Computed values

compound & space group & system & theory & remark & result & measured \\
\hline
aluminum niobium oxide (AlNbO4) & P21212 & -1% isotropic strain within the (100) plane & evGW0@r²SCAN & - & calculated smallest direct gap 4.472 eV & - \\
WIr2Ga intermetallic & P4/mmm & - & DFT (PBEsol) & - & volume 14.3 Å³ per atom & - \\
chromium copper zinc nitride (CrCu2ZnN) & P4/mmm & -1.5% isotropic strain within the (001) plane & DFT (PBEsol) & - & energy relative to the unstrained cell 4.816 meV/atom; mean in-plane stress, positive in tension -4.686 GPa & - \\
lanthanum yttrium lutetium oxide (La2Y3LuO9) & P3m1 & - & DFT (PBEsol) & - & volume 14.0 Å³ per atom & - \\
In3Al4P4As3 & R3m & - & r2SCAN meta-GGA & - & formation energy -0.52 eV per atom & - \\
YCrPd6 intermetallic & P4/mmm & - & PBEsol+DMFT & not the ground state & largest lasting moment of a d shell in the paramagnet 4.138 μB; largest instantaneous moment of a d shell 4.260 μB & - \\
cadmium mercury selenide (CdHg4Se5) & I-4 & -3% isotropic strain within the (001) plane & r2SCAN meta-GGA & - & energy relative to the unstrained cell 6.654 meV/atom; mean in-plane stress, positive in tension -1.201 GPa & - \\
LuRbO2 & R-3m & on the lattice of LuAuO2 & TM & - & density of states within about 0.2 eV of the Fermi level 0.197 states/eV per atom; mean Fermi velocity 1.438 10⁵ m/s & - \\
Li4H16As3PC4O12 & P1 & - & DFT (PBEsol) & doubtful: it includes the strain energy of another functional's geometry & formation energy -1.00 eV per atom & - \\
Mg2SbAs3 & Cmc21 & pressurized to 0.5 GPa & MACE-MPA-0 (machine-learned potential) & - & volume 28.2 Å³ per atom & - \\
Zn2WMoN4 & P-6m2 & - & HSE06 hybrid DFT & - & calculated smallest direct gap 2.310 eV & - \\
W3VMn8 intermetallic & P3m1 & biaxially strained by +2.4% in the (0001) plane, cell otherwise fixed & TASK & - & density of states within about 0.4 eV of the Fermi level 1.296 states/eV per atom & - \\
SnO & Pmn21 & - & r²SCAN+D3(BJ) & doubtful: the differences between the cells may be largely numerical noise or rounding & mean electron effective mass 0.35 electron masses & - \\
TiZnAl intermetallic & P63/mmc & - & HSE12s & - & shear modulus (Hill average) 89.46 GPa; Young's modulus (Hill average) 214.1 GPa; elastic constant C11 236.3 GPa; elastic constant C12 72.63 GPa; elastic constant C13 50.63 GPa; elastic constant C33 238.4 GPa & - \\
tantalum carbide (Ta2C) & I4/mcm & - & DFT (PBEsol) & - & density of states within about 0.2 eV of the Fermi level 0.438 states/eV per atom & - \\
Ir2Rh4Al3Ga3 intermetallic & Pmmm & +1.6% uniaxial deformation along [100] & HSE12 & - & calculated band gap 0.00 eV & - \\
NaCdAsO4 & I-4 & with the lattice vectors of NaZnAsO4 & SevenNet-0 (machine-learned potential) & - & elastic constant C11 59.74 GPa; elastic constant C12 41.05 GPa; elastic constant C13 34.45 GPa; elastic constant C33 19.65 GPa; elastic constant C44 15.39 GPa & - \\
titanium niobium selenide (Ti3NbSe8) & P-3m1 & - & r²SCAN+rVV10 & - & formation energy -1.22 eV per atom & - \\
Cd3SbBr3 & Pm-3m & biaxially strained by -3.6% in the (111) plane, cell otherwise fixed & r2SCAN meta-GGA & - & reflectance at 589 nm 25.55 %; refractive index at 589 nm 2.833; extinction coefficient at 589 nm 0.727; refractive index at 193 nm 1.521; extinction coefficient at 193 nm 1.340 & - \\
anorpiment (As2S3) & P-1 & pressurized to 1 GPa & HSE06+D3(BJ) & - & calculated band gap 2.51 eV & As2S3 (amorphous) at ambient pressure: optical gap = 2.32 eV (300 K, liquid quenched) \\
pyrite-type NiF2 & - & magnetic configuration: parallel & WC & - & net magnetic moment 0.67 μB per atom & - \\
CoRh2Te2Se2 & Imma & - & HSE06 hybrid DFT & - & calculated band gap 0.00 eV & - \\
TiRhCoGa intermetallic & I-4m2 & - & HISS & - & calculated band gap 0.00 eV & - \\
Sr4CuAuBi2 & P4/mmm & - & optB88-vdW & - & elastic constant C44 16.30 GPa; Poisson's ratio (Hill average) 0.257; longitudinal speed of sound in a polycrystal 3.087 km/s; transverse speed of sound in a polycrystal 1.766 km/s; elastic Debye temperature 185.1 K & - \\
B1 USb & - & - & DFT (PBEsol) & - & net magnetic moment 1.31 μB per atom & - \\
tantalum molybdenum boride (TaMoB) & Cmcm & - & BEEF-vdW & - & calculated band gap 0.00 eV & - \\
magnesium zinc oxide (MgZn4O5) & Immm & +2% isotropic strain within the (001) plane & MACE-MPA-0+D3(BJ) (machine-learned potential) & - & volume 10.1 Å³ per atom & - \\
Be8HfZr3 intermetallic & Fmmm & - & r²SCAN+SOC & - & density of states within about 0.4 eV of the Fermi level 0.595 states/eV per atom & - \\
tantalum tungsten molybdenum nitride (TaWMoN3) & R3 & +1.5% uniaxial deformation along [0001] & DFT (PBEsol) & - & density of states within about 0.4 eV of the Fermi level 0.422 states/eV per atom; energy relative to the unstrained cell 4.696 meV/atom; uniaxial stress, positive in tension 10.25 GPa & - \\
double perovskite LiLa2RuO6 & - & -1% uniaxial deformation along [100] & HSE06 hybrid DFT & - & largest spin moment on one atom 2.121 μB & unstrained LiLa2RuO6 (P21/c): ordered moment = 2.2 μB (powder, for Ru, neutron diffraction) \\
tantalum niobium tungsten carbide (TaNb6WC4) & P3m1 & biaxially strained by +1% in the (0001) plane, cell otherwise fixed & r2SCAN meta-GGA & - & calculated band gap 0.00 eV & - \\
InTeS & P21/c & - & MVS & - & reflectance at 589 nm 38.28 %; refractive index at 589 nm 3.975; extinction coefficient at 589 nm 1.004; refractive index at 193 nm 1.980; extinction coefficient at 193 nm 1.884 & - \\